DFT results

- rutile SnO2, under biaxial strain of -1.2% in the (110) plane: PBE (remark: without LO-TO splitting) highest optical phonon frequency at Γ 732 cm-1; vs measured: unstrained SnO2 (rutile, P42/mnm): highest zone-centre phonon = 776 cm⁻¹ (B2g Raman)
- AlGa3N4 in P3m1: PBEsol (remark: without LO-TO splitting) highest optical phonon frequency at Γ 757 cm-1
- ZrTe2, isolated sheet: revPBE (remark: without LO-TO splitting) highest optical phonon frequency at Γ 206 cm-1
- Zn3AsSb in Pm-3m: PBEsol (remark: without LO-TO splitting) highest optical phonon frequency at Γ 299 cm-1
- Cs2PtCl6 in Fm-3m, -0.75% strain applied along the [001] axis: PBE (remark: without LO-TO splitting) highest optical phonon frequency at Γ 317 cm-1; vs measured: unstrained Cs2PtCl6 (Fm-3m): highest zone-centre phonon = 335 cm⁻¹ (powder, Raman)
- B2NP in P-6m2: vdW-DF2 (remark: without LO-TO splitting) highest optical phonon frequency at Γ 1305 cm-1
- CdZnSeTe in P3m1, under biaxial strain of -1% in the (0001) plane: PBEsol (remark: without LO-TO splitting) highest optical phonon frequency at Γ 186 cm-1
- GaP in P6_3mc, at the lattice parameters of InP: PET-OMat-S (machine-learned potential) (remark: without LO-TO splitting) highest optical phonon frequency at Γ 264 cm-1; vs measured: unstrained GaP (zincblende, F-43m): highest zone-centre phonon = 365 cm⁻¹ (quoted experimental phonon frequency)
- SnGe in C2/m, (010) biaxial strain, ε_∥ = +4.5%, ε_⊥ = 0: GFN1-xTB (tight binding) (remark: without LO-TO splitting) highest optical phonon frequency at Γ 194 cm-1
- WSSe in P-3m1, -1.2% uniaxial strain along [1-100]: PET-MAD-S 1.6+D3(BJ) (machine-learned potential) (remark: without LO-TO splitting) highest optical phonon frequency at Γ 419 cm-1; vs measured: WSSe (Janus 2H-type monolayer, P3m1): highest zone-centre phonon = 420 cm⁻¹ (monolayer, 298 K, Raman)
- wurtzite CdO: LDA (remark: without LO-TO splitting) highest optical phonon frequency at Γ 447 cm-1; vs measured: CdO (rocksalt, Fm-3m): highest zone-centre phonon = 262 cm⁻¹ (infrared measurements)
- Ge3Si in P-6m2, +1% uniaxial strain along [0001]: GFN1-xTB (tight binding) (remark: without LO-TO splitting) highest optical phonon frequency at Γ 359 cm-1